DFT results

DFT-PBEsol gives NbRu3O8 in Cmmm a density of states within about 0.4 eV of the Fermi level of 0.535 states/eV per atom.

RPBE predicts that Be₂CuZnAl₂ in Pm, monoclinic has a density of states within about 0.4 eV of the Fermi level of 0.246 states/eV per atom.

DFT-PBEsol predicts that rock salt yttrium monosulfide has a density of states within about 0.4 eV of the Fermi level of 0.429 states/eV per atom.

DFT-PBEsol gives aluminum in Fmmm, orthorhombic a density of states within about 0.4 eV of the Fermi level of 0.390 states/eV per atom, a Drude plasma energy (mean over directions) of 9.712 eV and a resistivity times mean free path, ρλ (mean over directions) of 6.947 10⁻¹⁶ Ω m². Measurements on Al (Fm-3m) find a plasma energy of 15.3 eV (Drude fit to optical data) and a product of resistivity and mean free path of 7.6 10⁻¹⁶ Ω m² (single crystal, by Fuchs' model, residual resistivity against thickness).